Computed values

r2SCAN+rVV10 run on PtNi₃ (R3̄m, no. 166), (101̄0) face, t_film = 6.0 Å finished: work function = 4.9 eV
SevenNet-l3i5+D3(BJ) (machine-learned potential) run on M'-type GdTaO₄, Re on the Ta site, site fraction 1/4 finished: substitution energy = 6.0 eV
r2SCAN meta-GGA run on Nb₄Ni (Fmmm, no. 69), (010) face, t_film = 4.3 Å finished: mean distance to the nearest neighbour = 2.626 Å, distance between the film's outermost nuclei = 2.172 Å, shortest distance between two atoms = 2.305 Å
DFT (PBEsol) run on Sc₃Ru₃Ge₂Si (P6̄2m, no. 189), neutral Sc vacancy, pure-element reservoirs, 27-atom supercell finished: formation energy = 3.9 eV
PBEsol+DMFT run on MnFePt₃Ni₃ (Pmmm, no. 47) finished: largest lasting moment of a d shell in the paramagnet = 3.743 μB, largest instantaneous moment of a d shell = 3.879 μB
DFT (PBEsol) run on Ag₂GaBO₄ (I4̄, no. 82) finished: electron effective mass = 0.27 electron masses
r2SCAN+SOC run on ordered BaSe₀.₅Te₀.₅ (R3̄m, no. 166), (112̄0) face, t_film = 9.5 Å (remark: doubtful: it includes the strain energy of another functional's geometry) finished: surface energy = 0.6 J/m²
DD-r2SCANH run on Rb2Cu2STe (Amm2), As substituting for S, 1 in 6 (remark: doubtful) finished: calculated widest gap near the Fermi level = 2.179 eV
PET-OMat-S (machine-learned potential) run on ordered Cd₀.₄Zn₀.₆Te₀.₄Se₀.₆ (Cm, no. 8) finished: volume = 28 Å³ per atom
r2SCAN meta-GGA run on Sc₆IrAs₂ (P6̄2m, no. 189) finished: formation energy = -1.0 eV per atom
SOGGA run on ZnAl (P4/mmm, no. 123), (110) face, t_film = 7.9 Å finished: calculated band gap = 0.0 eV
r2SCAN meta-GGA run on CaPt₃P (Pm, no. 6), neutral Pt vacancy (9-fold site), periodic cell with 30 atoms finished: mean outward shift of the defect site's first shell of neighbours = -0.017 Å, largest shift of a host atom = 0.117 Å
TM run on Ta₂W (P3̄m1, no. 164), (101̄1) face, t_film = 9.2 Å finished: density of states within about 0.2 eV of the Fermi level = 1.019 states/eV per atom
HSE06 hybrid DFT run on Cs₂SeS₂ (Cmc2₁, no. 36), neutral Cs self-interstitial, pure-element reservoirs, 40-atom supercell (remark: doubtful: it includes the strain energy of another functional's geometry) finished: formation energy = 1.3 eV
DFT (PBEsol) run on InGaBP₃ (Cm, no. 8), (010) face, t_film = 3.7 Å finished: ionization energy = 5.4 eV
HSE06 hybrid DFT run on Y2Mn2Ga2B (C2/m) finished: calculated band gap = 0.0 eV
HSE12 run on SrGaSiH (P3m1, no. 156), (112̄0) face, t_film = 8.3 Å finished: calculated band gap = 1.2 eV
HSEsol run on La2VPt3Si4 (P-4m2), Zn substituting for Si (site 2 of 3), 1 in 16 finished: density of states within about 0.4 eV of the Fermi level = 0.360 states/eV per atom, spin polarisation near the Fermi level = -3.86 %, largest spin moment on one atom = 2.301 μB
SevenNet-0 (machine-learned potential) run on Sn₂GeSi₉ (P1, no. 1), neutral Sn vacancy (next to 4 Si), pure-element reservoirs, 24-atom supercell finished: formation energy = 2.1 eV
N12 run on Cd3Zn2S3Te2 (I-4m2), (100) surface, 6.3 Å film finished: ionization energy = 4.9 eV
DFT (PBEsol) run on TiO2-II (Pbcn) finished: calculated band gap = 2.6 eV; vs experiment: TiO2 (Pbcn): optical gap 3.18 eV (nanostructure, roughly, taken as an indirect gap, at an unstated temperature, by EELS and diffuse reflectance, on a nanocrystalline powder)
Hartree-Fock run on H₃CuZnO₃Cl (P2₁/m, no. 11), neutral H vacancy (site 1 of 2), periodic cell with 36 atoms (remark: doubtful) finished: calculated widest gap near the Fermi level = 12.48 eV
r2SCAN meta-GGA run on ordered CdS₀.₆₂₅Te₀.₃₇₅ (Cm, no. 8), N on the S site (site 5 of 5), site fraction 1/10 finished: substitution energy = 3.8 eV
HISS run on Y₂AuZn₇ (C222, no. 21), In on the Zn site (site 2 of 5), site fraction 1/21 finished: density of states within about 0.4 eV of the Fermi level = 0.406 states/eV per atom